Computed values

Crystal & Space group & Case & Method & Result & observed \\
\hline
CdCl2 & R-3m & +1.5% biaxial strain in the (0001) plane & LDA & calculated minimum direct band gap 3.175 eV & unstrained CdCl2 (R-3m): band gap 6.4 eV (single crystal, near-normal-incidence reflectance) \\
YNi2Si2 & I4/mmm & - & PET-MAD-S 1.6 (machine-learned potential) & minimum optical phonon frequency ω_min at the Γ point (imaginary modes negative) 166.4 1/cm & - \\